Simulation summary

formula & space group & system & theory & remark & result & measured \\
\hline
monoclinic Rb$_2$Sb$_4$O$_{11}$ (40-1) surface & C2/m, no. 12 & - & r²SCAN & - & surface energy σ 0.92 J/m^2 & - \\
fcc Y & Fm-3m & - & r2SCAN, from the Fermi surface & - & ⟨ω$_p$⟩ 4.14 eV & - \\
α-AlCuCl$_4$ & - & - & r²SCAN & - & bulk modulus 15 GPa & - \\
tetragonal BeCd$_4$Te$_5$ & I-4, no. 82 & - & r2SCAN with independent particles and G0W0's gap, at long wavelengths & - & long-wavelength birefringence in the independent-particle approximation 0.012; long-wavelength refractive index (IPA) 2.62 & - \\
rhombohedral V$_3$LiO$_6$ & R3, no. 146 & - & r2SCAN+U & - & wavenumber of the lowest optical phonon at the Γ point 200 cm⁻¹ & - \\
tetragonal InZn$_2$AgTe$_4$ & I-42m, no. 121 & - & strained cells' levels (r2SCAN, without spin-orbit coupling) & - & deformation potential constant E$_1$ for electrons 6.1 eV & - \\
Sn(SO4)2 & C2/c & - & DD-RSH-CAM with spin-orbit coupling & - & computed DD-RSH-CAM E$_g$(min. direct) − E$_g$(fundamental) 0.00 eV & - \\
PtSi3P2 & P1 & - & r2SCAN+rVV10 & - & atomic volume 17.0 Å^3/atom & - \\
Ag3Al5 & Cm & - & r²SCAN & - & product λ⟨ω²⟩ of EPC constant and mean square phonon frequency in r2SCAN, with any SOC correction 180 meV²; logarithmic moment ω$_{log}$ of the Eliashberg spectral function at the r2SCAN level, after any spin-orbit correction 19.3 meV & - \\
L12 Ni3Ge & Pm-3m & (211) surface & r²SCAN & - & surface energy σ 2.12 J/m^2 & - \\
monoclinic V$_4$MnCoO$_{12}$ & C2, no. 5 & - & r2SCAN+U & - & highest magnetic moment on any atom 4.10 μB; magnetization 0.38 T; FM stabilisation energy against the most favourable competing order 1 meV per magnetic atom & - \\
tetragonal BiBa$_4$AsO & I4mm, no. 107 & - & r2SCAN+rVV10 & - & heat of formation -1.77 eV per atom & - \\
orthorhombic Sn$_2$BaO$_3$ & Cmcm, no. 63 & - & r2SCAN+rVV10 & - & heat of formation -1.97 eV per atom & - \\
tetragonal Pt$_6$ZrTb & P4/mmm, no. 123 & - & GGA-PBEsol & - & ρ(300 K) for 8 nm × 8 nm wire 24.0 μΩ-cm & - \\
Dy2Pd2In & P4/mbm & (100) surface & r²SCAN & - & surface energy σ 1.33 J/m^2 & - \\
cubic Mn$_4$Cu$_3$SrO$_{12}$ & Im-3, no. 204 & - & r2SCAN+U & - & bulk modulus 217 GPa & - \\
tetragonal Al$_2$CuAgS$_4$ (105) surface & I-42m, no. 121 & - & r2SCAN+rVV10 & - & surface energy σ 0.73 J/m^2 & - \\
tetragonal Nb$_4$N$_5$ (100) surface & I4/m, no. 87 & - & r²SCAN & - & E$_{vac}$ − E$_F$ 3.74 eV & - \\
monoclinic Sc$_5$Ge$_2$ & C2/c, no. 15 & - & r²SCAN & - & computed band gap 0.00 eV & - \\
KHgP3O9 & P212121 & - & r2SCANh, of the electrons alone, at long wavelengths & - & Δn 0.020; index of refraction (n) 1.612 & - \\
Ca2Pt2Ge & C2/c & - & r²SCAN & - & magnetic moment per atom 0.00 μ_B/atom & - \\
rhombohedral CdBa$_2$TeO$_6$ & R-3, no. 148 & - & r2SCANh & - & computed band gap 2.88 eV & CdBa2TeO6 (I4/m): band gap = 3.3 eV (powder, diffuse reflectance) \\
hexagonal Ga$_2$FeZr$_6$ & P-62m, no. 189 & - & r²SCAN & - & G 50 GPa; elastic modulus 130 GPa & - \\
2H-MoS$_2$ & - & - & TASK & - & computed direct–fundamental bandgap difference (TASK) 0.77 eV & - \\
Pr2ZnBi4 & P-4m2 & - & r²SCAN & - & plasma energy ħω_p (r2SCAN) 4.88 eV; r2SCAN resistivity of a square wire of width 8 nm at room temperature 38.5 μΩ-cm; Ziman resistivity ρ$_e$-ph at T = 77 K (r²SCAN) 4.76 μΩ-cm; electron momentum relaxation time at room temperature (Drude model) 9.4 fs; r2SCAN relative temperature coefficient of the electron-phonon resistivity, d(ln ρ)/dT, at room temperature 0.342 % per K; ρ$_{max}$/ρ$_{min}$ over crystal directions in r2SCAN 4.31 & - \\
cubic ZrSr$_6$O$_8$ & Fm-3m, no. 225 & - & r²SCAN & - & heat of formation -3.16 eV per atom & - \\
monoclinic VLi$_3$Cl$_6$ & C2, no. 5 & - & r²SCAN & the magnetic order is undecided & magnetic moment per atom 0.20 μ_B/atom & - \\
CaV4O9 & P4/n & temperature: 300, grain: 50, mass of: Ca, mass: 300.0 & Boltzmann equation in r2SCAN+U, with Ca's mass set to 300 & - & r2SCAN+U BTE mode-averaged phonon linewidth normalized by frequency at room temperature with mass substitution on one element 1.33 %; fraction of κ$_L$ due to wave-like tunneling at room temperature from the r2SCAN+U Boltzmann transport equation with one element's atomic mass altered 7.31 %; 4ph share of the total scattering rate of heat-carrying phonons at room temperature (r2SCAN+U phonon BTE, mass substitution on one element) 5.8 %; Λ$_{50}$ at room temperature (phonon BTE, r2SCAN+U, mass of one element changed) 64.2 nm & - \\
hexagonal ordered TbTe$_{0.25}$S$_{0.75}$ (10-12) surface & P6$_3$/mmc, no. 194 & - & r2SCAN+rVV10 & - & E$_{vac}$ − E$_F$ 3.19 eV & - \\
tetragonal GaCu$_3$S$_4$ & I-42m, no. 121 & - & r²SCAN & without scattering by electrons; metallic, and in good metals electrons carry most of the heat; the lattice part leaves out scattering by electrons, so may be too high & κ$_e$ (Wiedemann–Franz, 300 K) 26.00 W m-1 K-1; r2SCAN phonon thermal conductivity in the a direction at room temperature from Boltzmann transport theory 20.91 W m-1 K-1; κ$_{lat}$,b (300 K, BTE, r2SCAN) 20.91 W m-1 K-1; κ$_{ph}$ ∥ c (300 K, BTE, r2SCAN) 22.43 W m-1 K-1; average LTC at room temperature excluding isotope scattering, from r2SCAN Boltzmann transport calculations 21.80 W m-1 K-1; lattice thermal conductivity along the most conductive direction at room temperature (BTE, r2SCAN) 22.43 W m-1 K-1 & - \\
orthorhombic Al$_2$Sr$_2$O$_5$ & Pbca, no. 61 & - & r²SCAN & - & r2SCAN BTE mean free path Λ$_{50}$ at 50% thermal conductivity accumulation at room temperature 51.3 nm; average LTC at room temperature excluding isotope scattering, from r2SCAN Boltzmann transport calculations 3.28 W m-1 K-1; τ$_{4ph}$⁻¹/τ$_{tot}$⁻¹ for heat-carrying modes (r2SCAN-BTE, T = 300 K) 7.8 % & - \\
orthorhombic Zr$_4$CN (110) surface & Imma, no. 74 & - & GGA-PBEsol & - & surface energy σ 1.82 J/m^2 & - \\